DFT results

compound & space group & system & theory & remark & result & experiment \\
\hline
Lu2GaScO6 (lutetium gallium scandium oxide) & P-6m2 & keeping the Lu2GaAlO6 lattice & DFT-PBEsol & - & computed band gap 2.82 eV & - \\
RuPtO4 (ruthenium platinum oxide) & Cmmm & ε_[010] = +0.5%, uniaxial & SevenNet-l3i5 (machine-learned potential) & - & energy relative to the unstrained cell 0.291 meV/atom; uniaxial stress, positive in tension 1.674 GPa & - \\
tin antimonide & P6/mmm & - & SCAN & - & volume 27.8 Å³ per atom & SnSb (Fm-3m): volume 28.79 Å³/atom (diffraction) \\
In2Ga2NAs3 & Pm & - & PET-OMat-S (machine-learned potential) & - & elastic Debye temperature 279.1 K & - \\
magnesium chloride & Cmcm & - & PBE+D3(BJ) & - & static dielectric constant 7.0 & - \\
VSSe & P-6m2 & +2% biaxial strain in the (0001) plane & DFT-PBE & - & net magnetic moment 0.25 μB per atom & - \\
ordered GeS0.25Se0.75 & Pm & ε_[010] = -1.5%, uniaxial & rev-vdW-DF2 & - & energy relative to the unstrained cell 0.876 meV/atom; uniaxial stress, positive in tension -0.844 GPa & - \\
Cs5RbBr6 (cesium rubidium bromide) & P-3m1 & - & DFT-PBEsol & doubtful & hole mass (harmonic mean over directions) 1.474 m_e & - \\